DFT results

Task: estimate the hybrid DFT (HSE06) result for hexagonal BaZnGe (P6₃/mmc, no. 194) ((0001) plane strained biaxially by +2.4%).
Answer: cell volume per atom 28.9 Å³/atom
Experiment gives unstrained BaZnGe (P63/mmc) a volume of 27.68 Å³/atom (diffraction).

Q: What does LC-ωPBE give for cubic MgO (Fm3̄m, no. 225) (uniaxial strain ∥ [111]: +0.5%)?
A: The cell volume per atom is 9.3 Å³/atom.
As measured, unstrained MgO (Fm-3m) has a volume of 9.34 Å³/atom (diffraction).

Task: estimate the rVV10 result for trigonal Pb₅SnS₅Te (P3m1, no. 156) ((112̄0) plane strained biaxially by -1%).
Answer: softest optical mode frequency at q = 0 (negative if unstable) 21.38 1/cm

Q: What does DFT (r2SCAN) give for trigonal MgAu₂ZnGa (P3m1, no. 156) (remark: without LO-TO splitting)?
A: The highest-frequency Γ mode without LO–TO splitting is 273 1/cm.

Task: estimate the DFT (r2SCAN) result for rhombohedral BaCaF₂ (R3̄m, no. 166).
Answer: a 4.392 Å, unit-cell parameter c 18.90 Å, density 3.397 g/cm^3, mean nearest-neighbour distance 2.358 Å, smallest first-neighbour distance of calcium 2.247 Å and longest center-to-vertex distance in the Ca coordination polyhedron 2.247 Å

Task: estimate the DFT (r2SCAN) result for monoclinic Zn₄TeSe₃ (Cm, no. 8).
Answer: Poisson's ratio (Voigt–Reuss–Hill average) 0.244, longitudinal sound speed in the polycrystalline material 2.629 km s⁻¹, v_t (polycrystal) 1.530 km s⁻¹ and θ_D from the mean sound velocity 167.5 K

Task: estimate the DFT-PBEsol result for trigonal AgAlSe₂ (P3m1, no. 156) (uniaxial strain ∥ [11̄00]: +1.5%).
Answer: softest optical mode frequency at q = 0 (negative if unstable) 50.96 1/cm

Task: estimate the WC result for tetragonal Ti₂NiAg (P4/mmm, no. 123) (in the unit cell of Sc₂NiAg).
Answer: total magnetic moment per atom 0.39 μB/atom

Task: estimate the PET-OMat-S (machine-learned potential) result for TaW5Mo2 (I4/mmm).
Answer: cell volume per atom 16.3 Å³/atom

Task: estimate the r2SCAN+rVV10 result for YMoN3 (Ama2) (remark: doubtful).
Answer: electron effective mass 0.70 m0

Q: What does HISS give for PtPd (P63/mmc)?
A: The cell volume per atom is 14.9 Å³/atom.

Task: estimate the DFT (r2SCAN) result for Fr2Rb2Ag4TeSe3 (Cm).
Answer: hole effective mass m_h* harmonically averaged over directions 0.191 m0, highest zone-center phonon frequency of the computed cell 169.2 1/cm and mixing energy relative to FrRbAg₂Te₂ and FrRbAg₂Se₂ in the P3̄m1 structure 6.509 meV/atom

Q: What does optB88-vdW give for rhombohedral BaHfBi₂ (R3̄m, no. 166) ((0001) plane strained biaxially by +2%)?
A: The cell volume per atom is 34.7 Å³/atom.

Q: What does SCAN+rVV10 give for cubic LuAl (Pm3̄m, no. 221) (uniaxial strain ∥ [001]: +0.8%)?
A: The cell volume per atom is 20.7 Å³/atom.

Q: What does r2SCAN+D3(BJ) give for hexagonal BiHBr₂ (P6₃/mmc, no. 194) (in the unit cell of YHBr₂)?
A: The mean nearest-neighbour distance is 2.602 Å and the average Bi-site bond length (3 nearest neighbors) is 2.203 Å.

Task: estimate the r2SCAN+SOC result for Hf4Ga3Si5 (Cm) (remark: doubtful: it includes the strain energy of another functional's geometry).
Answer: formation enthalpy -0.52 eV atom⁻¹

Q: What does DFT-PBEsol give for orthorhombic Al₂STe₂ (Imm2, no. 44)?
A: The hole effective mass m_h* harmonically averaged over directions is 0.493 m0, the G_Hill is 17.25 GPa, the polycrystalline Young's modulus (Hill) is 42.14 GPa, the Poisson's ratio (Voigt–Reuss–Hill average) is 0.222 and the longitudinal sound speed in the polycrystalline material is 3.470 km s⁻¹.

Q: What does DFT-PBEsol give for hexagonal ZrAuIn (P6₃/mmc, no. 194)?
A: The computed E_gap is 0.00 eV.

Q: What does PBEsol+DMFT give for Y3RhZn2 (P4/mmm)?
A: The largest persistent d-electron local moment in the paramagnet is 0.025 μ_B, the maximum instantaneous local moment of a d shell is 1.194 μ_B and the quasiparticle mass renormalisation is 1.016.

Task: estimate the DFT-PBEsol result for orthorhombic TiCoCuAl (Pmm2, no. 25).
Answer: softest optical mode frequency at q = 0 (negative if unstable) 114.0 1/cm

Task: estimate the hybrid DFT (HSE06) result for tetragonal TaSi (I4₁/amd, no. 141) (remark: doubtful: it includes the strain energy of another functional's geometry).
Answer: formation enthalpy -0.21 eV atom⁻¹

Q: What does DFT (r2SCAN) give for tetragonal AlPt₅P (P4/mmm, no. 123) (remark: without LO-TO splitting)?
A: The highest-frequency Γ mode without LO–TO splitting is 352 1/cm.

Q: What does hybrid DFT (HSE06) give for tetragonal MoPt₈ (I4/mmm, no. 139)?
A: The softest optical mode frequency at q = 0 (negative if unstable) is 81.45 1/cm.

Q: What does BEEF-vdW give for tetragonal Mo₂IrZn (P4/mmm, no. 123)?
A: The density of electronic states g(E) within roughly 0.2 eV on either side of the Fermi level is 0.932 states/eV per atom and the average v_F is 3.610 10⁵ m/s.

Q: What does PET-OMat-S+D3(BJ) (machine-learned potential) give for hexagonal Al₄SiC₄ (uniaxial strain ∥ [11̄00]: +1%) (remark: without LO-TO splitting)?
A: The highest-frequency Γ mode without LO–TO splitting is 878 1/cm.

Q: What does HSE06+D3(BJ) give for monoclinic CdHgSb₄S₈ (C2/m, no. 12)?
A: The incompressibility is 38 GPa.

Q: What does DFT (r2SCAN) give for tetragonal BaMgCu (P4/nmm, no. 129)?
A: The cell volume per atom is 30.4 Å³/atom.

Task: estimate the DFT-PBEsol result for cubic CuGeBi (F4̄3m, no. 216).
Answer: density 9.008 g/cm^3, mean nearest-neighbour distance 2.744 Å, a 6.337 Å and average Ge-site bond length (4 nearest neighbors) 2.744 Å

Task: estimate the mBJ result for rhombohedral Cs₃TaSeTe₃ (R3m, no. 160).
Answer: electron effective mass 1.36 m0

Task: estimate the DFT (r2SCAN) result for CaFeCoSi2 (I-4m2).
Answer: cell volume per atom 15.0 Å³/atom

Task: estimate the DFT-PBEsol result for tetragonal MgGa₂Ge₂ (I4/mmm, no. 139).
Answer: cell volume per atom 20.1 Å³/atom

Task: estimate the DFT-PBEsol result for tetragonal Mg₂ZnSeTe₂ (I4̄m2, no. 119).
Answer: electron effective mass 0.14 m0